DFT results

Task: estimate the GGA-PBEsol result for Ba2Al4Si3Ge (P-4m2).
Answer: cell volume per atom 21.6 Å³ per atom

Task: estimate the GGA-PBEsol result for orthorhombic AuCsS (Cmcm).
Answer: calculated energy gap 1.71 eV

Task: estimate the GGA-PBEsol result for rhombohedral MoV6 (R-3) (+1.5% biaxial strain in the (0001) plane).
Answer: cell volume per atom 13.4 Å³ per atom

Task: estimate the PET-OMat-S (machine-learned potential) result for tetragonal Cu2NiW (P4/mmm) (on the lattice of WRu2Ni).
Answer: lowest zone-center optical phonon frequency (negative if imaginary) -68.16 cm⁻¹

Task: estimate the r²SCAN result for orthorhombic Cu3La2Si (Pmm2).
Answer: lowest zone-center optical phonon frequency (negative if imaginary) 70.29 cm⁻¹

Task: estimate the HSE result for tetragonal GeMoN4Na2 (I-4) (+1.6% uniaxial strain along [001], other dimensions held).
Answer: calculated energy gap 2.81 eV

Q: What does PET-OMat-S (machine-learned potential) give for rhombohedral ordered Sr0.5Ca0.5S (R-3m)?
A: The stiffness matrix element C44 is 41.39 GPa, the ν (Hill average) is 0.225, the longitudinal wave velocity of the polycrystalline aggregate is 5.648 km/s, the aggregate shear-wave velocity VS is 3.366 km/s and the Debye temperature (elastic) is 376.6 K.

In the lab, ZrS (P4/nmm) shows a volume of 19.88 Å³/atom (diffraction).
Q: What does DFT-LDA give for WC-type zirconium monosulfide?
A: The cell volume per atom is 17.0 Å³ per atom.